Relaxed structures from a DFT study of Ni on Pb's site in PbTiO3 (P4mm)

They can include metastable forms and reference structures, such as a clean host or a free molecule. Learned potentials proposed many of the starting structures, and made any amorphous part.

A periodic cell (NiO36Pb11Ti12, charge -2), relaxed in HSE06 with forces of up to 0.13 eV/Å left:
60
Lattice="7.6846 -3.8423 4.4826 3.8423 7.6846 -4.4826 -3.8423 7.6846 4.4826" pbc="T T T"
Ni 3.858 7.65 -2.886
O 3.839 5.663 -2.77
Ti 5.773 5.775 -2.382
O 1.896 5.754 -0.659
O 5.788 5.774 -0.661
O 1.973 1.979 -0.647
O 1.907 9.627 -0.484
Pb -0.039 3.779 0.113
Pb 3.85 3.855 0.061
Pb 7.771 3.875 0.109
Pb 0.002 7.715 0.096
Pb 3.829 7.73 0.101
Pb 7.687 7.698 0.127
Pb 3.824 11.52 0.093
Pb 0.002 11.566 0.085
O 5.727 -0.004 1.626
O 3.845 1.943 1.586
O 7.652 1.886 1.626
O 5.751 3.841 1.624
O 1.936 3.86 1.615
O 0.002 5.785 1.641
O 3.836 5.772 1.612
O 7.615 5.786 1.627
O 1.913 7.688 1.636
O -0.022 9.619 1.641
O 1.929 11.538 1.643
O 2.019 0.003 1.688
O 0.039 1.974 1.688
O 9.524 3.8 1.697
O 5.745 7.716 1.658
O 3.851 9.624 1.655
Ti 1.916 1.942 2.082
Ti 5.749 1.934 2.079
Ti 9.589 1.926 2.1
Ti 1.911 5.762 2.077
Ti 5.755 5.767 2.089
Ti 1.914 9.622 2.055
Ti 9.571 5.804 2.207
Ti 5.768 9.624 2.156
O 5.691 -1.85 3.842
O 5.734 1.944 3.797
O 1.951 1.964 3.808
O 1.925 5.748 3.797
O 5.749 5.755 3.813
O 1.907 9.607 3.779
O -1.869 5.729 3.853
O 5.712 9.564 3.865
Pb 3.823 3.846 4.619
Pb -0.051 7.687 4.555
Pb 3.825 7.691 4.576
O 5.749 0.081 6.115
O 5.763 3.862 6.13
O 0.002 5.742 6.111
O 3.82 5.774 6.146
O 5.728 7.671 6.099
O 3.827 1.951 6.16
O 1.905 3.854 6.152
Ti 5.759 1.939 6.624
Ti 1.911 5.772 6.614
Ti 5.744 5.772 6.611

A periodic cell (NiO36Pb11Ti12, charge +2), relaxed in HSE06 with forces of up to 0.16 eV/Å left:
60
Lattice="7.6846 -3.8423 4.4826 3.8423 7.6846 -4.4826 -3.8423 7.6846 4.4826" pbc="T T T"
O 3.77 5.983 -3.017
Ti 5.732 5.738 -2.395
O 5.623 5.816 -0.674
O 2.099 2.022 -0.636
O 1.968 5.718 -0.605
O 1.892 9.713 -0.548
Pb 0.013 3.924 0.01
Pb 3.897 3.869 0.032
Pb 7.598 3.822 0.147
Pb 0 7.733 0.115
Pb 3.844 7.747 0.126
Pb 7.586 7.762 0.134
Pb -0.041 11.606 0.097
Pb 3.826 11.585 0.087
Ni 10.926 3.636 0.309
O 0.62 0.853 1.381
O 1.829 0.102 1.603
O 0.007 5.778 1.595
O 0.003 9.616 1.64
O 3.909 1.907 1.749
O 7.692 1.936 1.667
O 1.788 3.802 1.694
O 5.767 3.866 1.732
O 3.788 5.744 1.683
O 1.918 7.718 1.69
O 5.677 7.764 1.738
O 3.843 9.727 1.747
O 1.789 11.59 1.704
O 5.807 -0.045 1.806
O 7.566 5.893 1.759
O 9.447 3.934 1.881
Ti 2.107 2.018 2.121
Ti 1.892 5.801 2.105
Ti 1.924 9.623 2.126
Ti 5.787 9.713 2.141
Ti 5.811 1.9 2.188
Ti 9.597 1.954 2.158
Ti 5.647 5.79 2.185
Ti 9.327 5.785 2.224
O 1.938 1.891 3.844
O -1.819 5.717 3.817
O 1.859 5.824 3.827
O 6.161 -2.388 3.932
O 5.817 1.897 3.91
O 5.669 5.782 3.9
O 1.895 9.636 3.857
O 5.939 10.027 3.867
Pb 0.1 7.627 4.548
Pb 3.925 3.878 4.586
Pb 3.825 7.654 4.658
O 1.944 3.881 6.035
O 5.944 -0.142 6.111
O 3.861 1.857 6.126
O 3.862 5.777 6.142
O 5.768 3.833 6.176
O 5.788 7.743 6.154
O -0.061 5.831 6.255
Ti 5.8 1.933 6.596
Ti 5.83 5.779 6.641
Ti 2.056 5.668 6.72

A periodic cell (NiO36Pb11Ti12, charge +2, net moment 2 μB), relaxed in HSE06 with forces of up to 0.22 eV/Å left:
60
Lattice="7.6846 -3.8423 4.4826 3.8423 7.6846 -4.4826 -3.8423 7.6846 4.4826" pbc="T T T"
O 3.8 5.918 -2.945
Ti 5.721 5.722 -2.381
O 5.648 5.772 -0.656
O 2.085 2.01 -0.645
O 1.943 5.727 -0.61
O 1.89 9.658 -0.592
Pb 0.014 3.923 0.017
Pb 7.58 3.808 0.108
Pb 3.883 3.86 0.054
Pb -0.007 7.73 0.116
Pb 3.833 7.74 0.117
Pb 7.589 7.756 0.133
Pb -0.027 11.602 0.088
Pb 3.822 11.591 0.101
Ni 10.884 3.69 0.344
O 0.666 0.899 1.459
O 0.003 5.782 1.613
O 0.002 9.62 1.635
O 1.859 0.105 1.661
O 3.918 1.918 1.747
O 7.705 1.953 1.668
O 1.787 3.804 1.727
O 5.762 3.865 1.713
O 9.552 3.924 1.738
O 3.785 5.74 1.685
O 1.914 7.714 1.689
O 5.691 7.736 1.716
O 3.838 9.699 1.719
O 1.83 11.572 1.686
O 5.809 -0.018 1.775
O 7.579 5.85 1.754
Ti 1.89 5.803 2.117
Ti 1.921 9.617 2.116
Ti 5.776 9.69 2.117
Ti 5.82 1.912 2.185
Ti 9.609 1.922 2.153
Ti 2.125 2.033 2.174
Ti 5.648 5.783 2.179
Ti 9.341 5.786 2.177
O -1.857 5.749 3.826
O 1.865 5.832 3.84
O 1.904 9.645 3.849
O 5.909 9.948 3.839
O 6.072 -2.256 3.918
O 1.969 1.912 3.902
O 5.832 1.888 3.907
O 5.673 5.783 3.895
Pb 3.911 3.889 4.607
Pb 0.076 7.643 4.556
Pb 3.82 7.654 4.64
O 5.941 -0.138 6.128
O 3.867 1.859 6.135
O 1.933 3.886 6.066
O 3.854 5.782 6.145
O 5.78 7.738 6.149
O 5.767 3.839 6.179
O -0.06 5.845 6.237
Ti 5.789 1.941 6.601
Ti 5.817 5.78 6.636
Ti 2.019 5.711 6.693

A periodic cell (NiO36Pb11Ti12, charge +2, net moment 2 μB), relaxed in HSE06 with forces of up to 0.11 eV/Å left:
60
Lattice="7.6846 -3.8423 4.4826 3.8423 7.6846 -4.4826 -3.8423 7.6846 4.4826" pbc="T T T"
Ni 3.84 7.683 -3.05
O 3.844 5.856 -2.852
Ti 5.827 5.694 -2.386
O 1.885 5.689 -0.654
O 5.832 5.71 -0.662
O 1.904 9.688 -0.652
O 2.003 2 -0.606
Pb -0.025 3.83 0.053
Pb 3.858 3.849 0.067
Pb 7.703 3.844 0.054
Pb -0.034 7.683 0.112
Pb 7.666 7.717 0.107
Pb -0.019 11.547 0.057
Pb 3.896 11.525 0.113
Pb 3.837 7.7 0.185
O 5.772 0.011 1.611
O -0.001 1.824 1.623
O 3.827 1.879 1.644
O 5.748 3.829 1.641
O -0.005 5.761 1.633
O 3.829 5.758 1.632
O 5.756 7.674 1.628
O 0 9.608 1.637
O 3.839 9.608 1.639
O 1.763 0 1.665
O 7.699 1.95 1.653
O 1.884 3.838 1.66
O 9.761 3.843 1.677
O 7.698 5.721 1.66
O 1.919 7.686 1.651
O 1.902 11.535 1.665
Ti 9.553 1.837 2.11
Ti 5.759 1.911 2.099
Ti 1.974 2.002 2.091
Ti 5.746 5.746 2.099
Ti 1.895 5.767 2.095
Ti 9.555 5.85 2.111
Ti 1.899 9.599 2.102
Ti 5.781 9.613 2.157
O 5.762 1.872 3.819
O 1.96 1.97 3.817
O 1.905 5.773 3.822
O 5.753 5.797 3.817
O 1.92 9.607 3.827
O 5.699 -1.796 3.864
O -1.831 5.68 3.88
O 5.702 9.501 3.858
Pb -0.001 7.669 4.527
Pb 3.835 7.65 4.578
Pb 3.846 3.849 4.663
O 5.786 0.002 6.139
O -0.004 5.807 6.133
O 5.797 7.686 6.138
O 3.852 1.9 6.173
O 5.781 3.843 6.195
O 1.904 3.859 6.196
O 3.855 5.791 6.177
Ti 1.948 5.787 6.643
Ti 5.771 1.94 6.657
Ti 5.77 5.748 6.656

A periodic cell (NiO36Pb11Ti12, charge -2, net moment 2 μB), relaxed in HSE06 with forces of up to 0.12 eV/Å left:
60
Lattice="7.6846 -3.8423 4.4826 3.8423 7.6846 -4.4826 -3.8423 7.6846 4.4826" pbc="T T T"
Ni 3.838 7.68 -2.879
O 3.843 5.687 -2.773
Ti 5.783 5.753 -2.382
O 1.898 5.742 -0.656
O 5.803 5.759 -0.656
O 1.99 1.978 -0.629
O 1.904 9.631 -0.648
Pb -0.015 3.8 0.087
Pb 3.851 3.842 0.07
Pb 7.746 3.847 0.085
Pb -0.02 7.685 0.11
Pb 3.86 7.699 0.122
Pb 7.685 7.695 0.098
Pb 3.852 11.536 0.101
Pb -0.005 11.574 0.095
O 5.743 -0.005 1.641
O 3.853 1.942 1.614
O 7.677 1.895 1.624
O 1.934 3.844 1.613
O 5.784 3.841 1.632
O -0.008 5.747 1.634
O 3.846 5.763 1.636
O 7.682 5.778 1.635
O 1.909 7.687 1.638
O -0.004 9.62 1.64
O 1.934 11.526 1.639
O 1.996 0.001 1.692
O -0.004 1.992 1.7
O 9.526 3.842 1.706
O 5.766 7.692 1.653
O 3.848 9.602 1.656
Ti 1.937 1.94 2.083
Ti 5.763 1.924 2.084
Ti 9.59 1.905 2.101
Ti 1.916 5.759 2.085
Ti 5.762 5.759 2.095
Ti 9.589 5.781 2.106
Ti 1.92 9.607 2.101
Ti 5.773 9.614 2.156
O 5.758 1.928 3.812
O 1.955 1.956 3.811
O 1.918 5.741 3.816
O 5.762 5.756 3.823
O 1.918 9.603 3.831
O 5.707 -1.863 3.86
O -1.856 5.708 3.863
O 5.715 9.555 3.873
Pb 3.834 3.844 4.639
Pb -0.043 7.672 4.569
Pb 3.835 7.669 4.585
O 5.742 0.01 6.122
O 0.01 5.744 6.116
O 5.743 7.677 6.118
O 3.845 1.926 6.16
O 1.918 3.846 6.158
O 5.781 3.846 6.15
O 3.84 5.768 6.158
Ti 5.762 1.929 6.627
Ti 1.928 5.762 6.626
Ti 5.764 5.759 6.619

A periodic cell (NiO36Pb11Ti12, charge -1, net moment 1 μB), relaxed in DD-RSH-CAM with forces of up to 0.13 eV/Å left:
60
Lattice="7.6846 -3.8423 4.4826 3.8423 7.6846 -4.4826 -3.8423 7.6846 4.4826" pbc="T T T"
Ni 3.843 7.684 -2.95
O 3.845 5.679 -2.753
Ti 5.787 5.75 -2.372
O 1.898 5.741 -0.667
O 5.806 5.757 -0.668
O 1.907 9.627 -0.661
O 1.989 1.984 -0.641
Pb -0.011 3.794 0.107
Pb 3.857 3.846 0.09
Pb 7.754 3.852 0.107
Pb -0.012 7.686 0.129
Pb 3.859 7.7 0.141
Pb 7.69 7.694 0.116
Pb 3.852 11.531 0.114
Pb -0.007 11.581 0.115
O 5.743 -0.006 1.648
O 3.856 1.947 1.621
O 7.675 1.893 1.633
O 5.787 3.848 1.642
O 1.938 3.854 1.62
O -0.002 5.751 1.643
O 3.848 5.765 1.641
O 7.681 5.782 1.642
O 1.913 7.685 1.641
O 1.937 11.518 1.648
O 2.01 0.003 1.715
O 0 2.005 1.72
O 9.52 3.843 1.726
O 5.769 7.694 1.653
O 0 9.616 1.65
O 3.848 9.601 1.657
Ti 1.942 1.942 2.093
Ti 5.764 1.925 2.092
Ti 9.589 1.905 2.111
Ti 1.918 5.758 2.092
Ti 5.767 5.761 2.104
Ti 9.592 5.785 2.116
Ti 1.922 9.608 2.109
Ti 5.774 9.612 2.166
O 5.702 -1.861 3.847
O 5.757 1.932 3.798
O 1.96 1.955 3.798
O -1.851 5.709 3.848
O 1.922 5.74 3.796
O 5.768 5.753 3.808
O 1.92 9.607 3.813
O 5.717 9.552 3.859
Pb -0.049 7.671 4.589
Pb 3.836 7.674 4.601
Pb 3.836 3.838 4.657
O 5.745 0.015 6.13
O 0.013 5.74 6.119
O 5.745 7.672 6.123
O 3.845 1.925 6.17
O 1.915 3.839 6.168
O 5.78 3.844 6.159
O 3.839 5.767 6.165
Ti 5.765 1.926 6.636
Ti 1.927 5.762 6.635
Ti 5.764 5.761 6.631

A periodic cell (NiO36Pb11Ti12, charge -2), relaxed in DD-RSH-CAM with forces of up to 0.21 eV/Å left:
60
Lattice="7.6846 -3.8423 4.4826 3.8423 7.6846 -4.4826 -3.8423 7.6846 4.4826" pbc="T T T"
Ni 3.827 7.69 -2.975
O 3.83 5.833 -2.801
Ti 5.794 5.741 -2.384
O 1.856 5.723 -0.66
O 5.816 5.756 -0.661
O 1.983 1.997 -0.637
O 1.875 9.653 -0.648
Pb -0.02 3.812 0.085
Pb 3.846 3.844 0.093
Pb 7.757 3.859 0.084
Pb -0.032 7.692 0.132
Pb 7.678 7.704 0.104
Pb 3.86 11.537 0.113
Pb -0.018 11.581 0.098
Pb 3.848 7.71 0.214
O 5.76 0.011 1.615
O 3.831 1.916 1.625
O 7.684 1.94 1.625
O 1.891 3.849 1.635
O 5.757 3.846 1.627
O 7.688 5.75 1.642
O -0.017 5.77 1.639
O 3.831 5.771 1.643
O 1.905 7.695 1.645
O 5.758 7.691 1.646
O -0.013 9.615 1.639
O 3.833 9.612 1.649
O 1.855 0.009 1.668
O -0.016 1.863 1.669
O 9.665 3.849 1.672
O 1.896 11.54 1.652
Ti 5.751 1.932 2.07
Ti 9.553 1.884 2.099
Ti 1.949 1.965 2.09
Ti 5.751 5.749 2.091
Ti 1.896 5.762 2.088
Ti 9.564 5.817 2.113
Ti 1.898 9.618 2.094
Ti 5.772 9.626 2.138
O 5.687 -1.832 3.831
O 5.761 1.913 3.797
O 1.951 1.957 3.814
O 1.896 5.763 3.816
O 5.766 5.766 3.816
O 1.899 9.618 3.82
O 5.712 9.562 3.845
O -1.855 5.718 3.859
Pb -0.055 7.678 4.558
Pb 3.824 7.673 4.583
Pb 3.84 3.846 4.661
O 5.764 0.011 6.14
O -0.006 5.789 6.111
O 3.842 5.788 6.148
O 5.769 7.692 6.122
O 3.842 1.921 6.162
O 1.906 3.859 6.151
O 5.769 3.852 6.156
Ti 5.763 1.937 6.629
Ti 1.923 5.791 6.603
Ti 5.761 5.766 6.616

A periodic cell (NiO36Pb11Ti12, charge -2, net moment 2 μB), relaxed in DD-RSH-CAM with forces of up to 0.15 eV/Å left:
60
Lattice="7.6846 -3.8423 4.4826 3.8423 7.6846 -4.4826 -3.8423 7.6846 4.4826" pbc="T T T"
Ni 3.823 7.688 -3.291
O 3.764 5.812 -2.793
Ti 5.791 5.754 -2.276
O 1.847 5.741 -0.669
O 1.856 9.639 -0.658
O 1.93 1.962 -0.645
O 5.821 5.763 -0.486
Pb -0.009 3.834 0.132
Pb 3.856 3.886 0.11
Pb 7.726 3.883 0.066
Pb 7.652 7.685 0.089
Pb 0.005 11.585 0.141
Pb 3.855 11.566 0.14
Pb -0.009 7.682 0.159
Pb 3.842 7.695 0.203
O 5.777 0.023 1.639
O 1.914 0.064 1.605
O 3.861 1.932 1.633
O 7.671 1.922 1.624
O 1.899 3.792 1.607
O 5.777 3.836 1.638
O 9.569 3.86 1.639
O -0.09 5.766 1.631
O 3.886 5.778 1.616
O 7.689 5.769 1.632
O 5.777 7.712 1.642
O 1.912 7.753 1.614
O 1.91 11.476 1.62
O -0.034 1.879 1.697
O -0.034 9.617 1.661
O 3.865 9.607 1.663
Ti 5.764 1.928 2.083
Ti 9.536 1.892 2.102
Ti 1.97 1.961 2.082
Ti 5.757 5.758 2.056
Ti 9.549 5.809 2.125
Ti 1.908 9.623 2.106
Ti 5.788 9.627 2.146
Ti 1.9 5.765 2.192
O 5.712 -1.879 3.8
O 5.759 1.92 3.791
O 1.983 1.953 3.796
O -1.893 5.738 3.845
O 5.753 5.773 3.77
O 1.921 9.62 3.819
O 5.754 9.594 3.842
O 1.947 5.759 3.981
Pb 3.819 3.869 4.608
Pb -0.062 7.64 4.595
Pb 3.795 7.644 4.565
O 5.738 -0.005 6.148
O 3.844 1.921 6.139
O 1.94 3.834 6.15
O 0.062 5.76 6.104
O 3.853 5.785 6.129
O 5.741 7.691 6.139
O 5.74 3.858 6.157
Ti 5.748 1.939 6.622
Ti 1.926 5.777 6.575
Ti 5.751 5.763 6.627

A periodic cell (NiO36Pb11Ti12, charge +1, net moment 1 μB), relaxed in DD-RSH-CAM with forces of up to 0.10 eV/Å left:
60
Lattice="7.6846 -3.8423 4.4826 3.8423 7.6846 -4.4826 -3.8423 7.6846 4.4826" pbc="T T T"
Ni 3.84 7.682 -3.057
O 3.844 5.861 -2.848
Ti 5.839 5.692 -2.39
O 1.884 5.704 -0.677
O 5.821 5.706 -0.682
O 1.893 9.662 -0.672
O 1.989 1.98 -0.63
Pb -0.025 3.822 0.056
Pb 7.699 3.845 0.061
Pb 3.854 3.866 0.065
Pb -0.023 7.687 0.124
Pb 7.668 7.726 0.1
Pb 3.882 11.509 0.097
Pb -0.017 11.555 0.059
Pb 3.853 7.704 0.21
O 5.778 0.011 1.624
O -0.004 1.82 1.627
O 3.83 1.884 1.646
O 5.745 3.832 1.624
O -0.005 5.768 1.645
O 3.83 5.763 1.646
O 0.003 9.601 1.648
O 1.781 -0.001 1.676
O 7.696 1.954 1.654
O 1.888 3.839 1.655
O 9.741 3.843 1.678
O 7.693 5.716 1.662
O 1.923 7.688 1.653
O 5.76 7.674 1.653
O 3.84 9.6 1.654
O 1.899 11.534 1.659
Ti 9.54 1.843 2.103
Ti 5.76 1.919 2.092
Ti 1.986 1.998 2.087
Ti 5.747 5.743 2.103
Ti 1.895 5.768 2.098
Ti 9.539 5.843 2.108
Ti 1.903 9.603 2.106
Ti 5.781 9.624 2.166
O 5.718 -1.839 3.847
O 5.761 1.906 3.798
O 1.959 1.964 3.793
O 1.898 5.784 3.808
O 5.762 5.755 3.808
O 1.912 9.608 3.816
O -1.85 5.715 3.858
O 5.726 9.552 3.855
Pb 0.013 7.666 4.536
Pb 3.829 7.645 4.568
Pb 3.852 3.847 4.671
O 5.783 -0.002 6.144
O -0.003 5.807 6.137
O 5.795 7.689 6.137
O 3.847 1.907 6.172
O 5.777 3.843 6.173
O 1.903 3.857 6.176
O 3.853 5.787 6.172
Ti 5.768 1.941 6.65
Ti 5.772 5.748 6.645
Ti 1.95 5.774 6.639

A periodic cell (NiO36Pb11Ti12, charge +2), relaxed in DD-RSH-CAM with forces of up to 0.14 eV/Å left:
60
Lattice="7.6846 -3.8423 4.4826 3.8423 7.6846 -4.4826 -3.8423 7.6846 4.4826" pbc="T T T"
O 3.779 5.943 -2.955
Ti 5.717 5.73 -2.397
O 2.096 2.023 -0.655
O 5.638 5.782 -0.686
O 1.934 5.723 -0.615
O 1.865 9.67 -0.575
Pb 0 3.925 0.05
Pb 7.58 3.807 0.128
Pb 3.89 3.862 0.055
Pb -0.011 7.733 0.146
Pb 3.852 7.742 0.14
Pb 7.571 7.768 0.147
Pb -0.035 11.613 0.114
Pb 3.824 11.594 0.116
Ni 10.917 3.668 0.322
O 0.678 0.883 1.421
O 1.859 0.101 1.637
O 0.004 5.768 1.612
O 0 9.63 1.635
O 3.925 1.906 1.736
O 7.693 1.953 1.675
O 1.816 3.801 1.714
O 5.759 3.861 1.726
O 3.788 5.757 1.678
O 1.909 7.715 1.686
O 5.696 7.753 1.727
O 3.842 9.702 1.724
O 1.818 11.58 1.681
O 5.818 -0.035 1.783
O 9.52 3.937 1.783
O 7.556 5.851 1.762
Ti 2.136 2.02 2.142
Ti 1.896 5.799 2.11
Ti 1.921 9.624 2.112
Ti 5.779 9.709 2.129
Ti 5.809 1.903 2.192
Ti 9.596 1.94 2.159
Ti 5.642 5.784 2.183
Ti 9.306 5.784 2.208
O -1.847 5.736 3.812
O 1.867 5.826 3.821
O 1.897 9.653 3.83
O 5.929 9.995 3.838
O 6.11 -2.315 3.904
O 1.977 1.898 3.854
O 5.828 1.878 3.903
O 5.66 5.786 3.887
Pb 3.924 3.884 4.611
Pb 0.102 7.628 4.561
Pb 3.824 7.651 4.662
O 1.94 3.883 6.05
O 5.912 -0.143 6.144
O 3.862 1.867 6.132
O 3.86 5.776 6.141
O 5.773 3.838 6.179
O -0.062 5.831 6.223
O 5.775 7.746 6.16
Ti 5.791 1.942 6.603
Ti 5.824 5.782 6.637
Ti 2.041 5.689 6.702

A periodic cell (NiO36Pb11Ti12, charge +2, net moment 2 μB), relaxed in DD-RSH-CAM with forces of up to 0.10 eV/Å left:
60
Lattice="7.6846 -3.8423 4.4826 3.8423 7.6846 -4.4826 -3.8423 7.6846 4.4826" pbc="T T T"
O 3.79 5.914 -2.93
Ti 5.712 5.722 -2.391
O 2.085 2.015 -0.659
O 5.648 5.763 -0.68
O 1.926 5.728 -0.617
O 1.865 9.65 -0.585
Pb -0.001 3.931 0.05
Pb 7.571 3.804 0.12
Pb 3.886 3.859 0.057
Pb -0.01 7.729 0.142
Pb 3.841 7.74 0.135
Pb 7.578 7.765 0.146
Pb -0.035 11.608 0.11
Pb 3.826 11.594 0.116
Ni 10.906 3.695 0.325
O 0.702 0.901 1.457
O 0.002 5.769 1.623
O 0 9.627 1.635
O 1.877 0.103 1.664
O 3.929 1.913 1.738
O 7.699 1.961 1.676
O 1.817 3.803 1.726
O 5.755 3.861 1.717
O 9.554 3.937 1.738
O 3.786 5.755 1.679
O 1.909 7.712 1.684
O 5.7 7.74 1.715
O 3.842 9.692 1.711
O 1.836 11.572 1.673
O 5.815 -0.023 1.768
O 7.559 5.838 1.76
Ti 1.895 5.799 2.115
Ti 1.92 9.621 2.106
Ti 5.777 9.699 2.116
Ti 5.817 1.908 2.19
Ti 9.598 1.93 2.159
Ti 2.144 2.029 2.17
Ti 5.643 5.781 2.181
Ti 9.308 5.785 2.199
O -1.863 5.752 3.82
O 1.87 5.832 3.827
O 1.904 9.659 3.825
O 5.912 9.954 3.825
O 6.074 -2.259 3.896
O 1.993 1.902 3.885
O 5.838 1.877 3.902
O 5.66 5.785 3.886
Pb 3.913 3.89 4.618
Pb 0.089 7.638 4.561
Pb 3.825 7.651 4.658
O 5.914 -0.143 6.15
O 3.869 1.866 6.132
O 1.937 3.884 6.062
O 3.857 5.777 6.141
O 5.771 3.839 6.179
O -0.061 5.832 6.216
O 5.772 7.744 6.156
Ti 5.787 1.946 6.608
Ti 5.818 5.783 6.633
Ti 2.023 5.707 6.688

A periodic cell (NiO36Pb11Ti12, charge +2), relaxed in DD-RSH-CAM:
60
Lattice="7.6846 -3.8423 4.4826 3.8423 7.6846 -4.4826 -3.8423 7.6846 4.4826" pbc="T T T"
Ni 3.839 7.683 -2.964
O 3.842 5.86 -2.8
Ti 5.843 5.699 -2.38
O 1.86 5.677 -0.661
O 5.846 5.705 -0.669
O 1.883 9.705 -0.659
O 1.991 1.99 -0.625
Pb -0.026 3.835 0.07
Pb 3.868 3.846 0.077
Pb 7.723 3.847 0.068
Pb -0.033 7.685 0.125
Pb 7.664 7.72 0.126
Pb -0.021 11.539 0.079
Pb 3.897 11.525 0.136
Pb 3.841 7.701 0.223
O 5.77 0.007 1.615
O 3.836 1.892 1.636
O 7.69 1.939 1.641
O 1.891 3.835 1.649
O 5.75 3.832 1.64
O 7.689 5.74 1.65
O -0.006 5.765 1.632
O 3.829 5.763 1.619
O 1.926 7.687 1.637
O 5.749 7.679 1.622
O -0.002 9.605 1.64
O 3.841 9.609 1.626
O 1.822 -0.001 1.674
O -0.003 1.821 1.674
O 9.701 3.845 1.693
O 1.901 11.538 1.657
Ti 9.531 1.842 2.116
Ti 5.761 1.912 2.091
Ti 1.993 1.995 2.093
Ti 5.749 5.74 2.093
Ti 1.893 5.761 2.087
Ti 9.538 5.844 2.118
Ti 1.895 9.606 2.096
Ti 5.783 9.619 2.151
O 5.711 -1.817 3.847
O 5.764 1.871 3.8
O 1.977 1.981 3.807
O 1.901 5.759 3.799
O 5.759 5.787 3.798
O 5.718 9.53 3.841
O 1.918 9.615 3.805
O -1.836 5.685 3.86
Pb -0.018 7.67 4.54
Pb 3.821 7.649 4.586
Pb 3.854 3.844 4.662
O 5.783 0 6.131
O 0.006 5.79 6.127
O 5.792 7.688 6.133
O 3.851 1.896 6.16
O 5.776 3.841 6.186
O 1.911 3.856 6.178
O 3.854 5.787 6.161
Ti 5.774 1.936 6.648
Ti 1.95 5.787 6.634
Ti 5.769 5.75 6.647

A periodic cell (NiO36Pb11Ti12, charge -2, net moment 2 μB), relaxed in DD-RSH-CAM:
60
Lattice="7.6846 -3.8423 4.4826 3.8423 7.6846 -4.4826 -3.8423 7.6846 4.4826" pbc="T T T"
Ni 3.839 7.68 -2.966
O 3.842 5.684 -2.769
Ti 5.786 5.749 -2.382
O 1.894 5.74 -0.667
O 5.804 5.758 -0.669
O 1.9 9.632 -0.659
O 1.99 1.98 -0.642
Pb -0.015 3.79 0.116
Pb 3.851 3.837 0.092
Pb 7.757 3.844 0.111
Pb -0.019 7.688 0.13
Pb 3.857 7.703 0.138
Pb 7.69 7.697 0.116
Pb 3.852 11.538 0.112
Pb -0.006 11.584 0.119
O 5.745 -0.007 1.642
O 3.854 1.94 1.616
O 7.675 1.891 1.63
O 1.937 3.845 1.615
O 5.785 3.842 1.635
O -0.01 5.751 1.637
O 3.85 5.766 1.631
O 7.68 5.78 1.637
O 1.91 7.69 1.636
O 5.769 7.695 1.647
O -0.004 9.621 1.645
O 1.937 11.525 1.643
O 1.999 0 1.696
O -0.005 1.994 1.703
O 9.523 3.841 1.71
O 3.85 9.605 1.652
Ti 1.94 1.946 2.082
Ti 5.761 1.926 2.083
Ti 9.585 1.901 2.103
Ti 1.919 5.759 2.085
Ti 5.761 5.76 2.096
Ti 9.585 5.785 2.108
Ti 1.921 9.604 2.099
Ti 5.771 9.611 2.152
O 5.701 -1.861 3.844
O 5.757 1.93 3.798
O 1.958 1.957 3.797
O -1.852 5.705 3.85
O 1.921 5.74 3.805
O 5.762 5.756 3.812
O 1.921 9.603 3.815
O 5.713 9.55 3.855
Pb 3.832 3.842 4.65
Pb -0.053 7.672 4.59
Pb 3.833 7.67 4.598
O 5.74 0.011 6.127
O 0.012 5.741 6.118
O 5.739 7.675 6.122
O 3.844 1.929 6.162
O 1.919 3.845 6.16
O 5.777 3.847 6.154
O 3.839 5.766 6.159
Ti 5.765 1.927 6.626
Ti 1.926 5.763 6.623
Ti 5.766 5.761 6.62

A periodic cell (NiO36Pb11Ti12, net moment 2 μB), relaxed in HSE06 with forces of up to 0.11 eV/Å left:
60
Lattice="7.6846 -3.8423 4.4826 3.8423 7.6846 -4.4826 -3.8423 7.6846 4.4826" pbc="T T T"
Ni 3.841 7.682 -3.307
O 3.845 5.745 -2.844
Ti 5.802 5.719 -2.362
O 1.954 1.946 -0.617
O 1.908 5.723 -0.643
O 5.797 5.722 -0.645
O 1.916 9.647 -0.645
Pb -0.018 3.794 0.074
Pb 3.859 3.849 0.084
Pb 7.756 3.84 0.087
Pb -0.014 7.69 0.116
Pb 7.681 7.705 0.106
Pb 3.857 11.525 0.108
Pb -0.012 11.579 0.08
Pb 3.856 7.7 0.156
O 5.762 0 1.65
O -0.001 1.935 1.629
O 3.834 1.904 1.648
O 1.915 3.849 1.65
O 5.76 3.838 1.643
O 3.84 5.766 1.638
O 1.926 7.686 1.641
O 5.766 7.686 1.649
O 1.865 0 1.693
O 7.693 1.93 1.657
O 9.66 3.843 1.694
O 7.693 5.742 1.66
O -0.005 5.763 1.658
O -0.001 9.604 1.664
O 3.845 9.598 1.655
O 1.919 11.523 1.666
Ti 5.763 1.92 2.105
Ti 9.577 1.87 2.126
Ti 1.952 1.972 2.106
Ti 1.902 5.766 2.106
Ti 5.76 5.75 2.109
Ti 9.577 5.815 2.124
Ti 1.908 9.603 2.117
Ti 5.781 9.625 2.157
O 5.754 1.925 3.82
O 1.945 1.967 3.823
O 1.919 5.768 3.825
O 5.757 5.753 3.824
O 1.922 9.601 3.836
O 5.736 -1.885 3.862
O -1.887 5.744 3.865
O 5.746 9.582 3.863
Pb 3.842 3.847 4.622
Pb -0.045 7.674 4.568
Pb 3.826 7.662 4.582
O 5.758 0.012 6.146
O 5.773 3.844 6.148
O -0.003 5.781 6.145
O 5.764 7.675 6.146
O 3.842 1.918 6.152
O 1.903 3.849 6.157
O 3.843 5.772 6.156
Ti 5.761 1.943 6.639
Ti 5.763 5.747 6.641
Ti 1.941 5.764 6.637
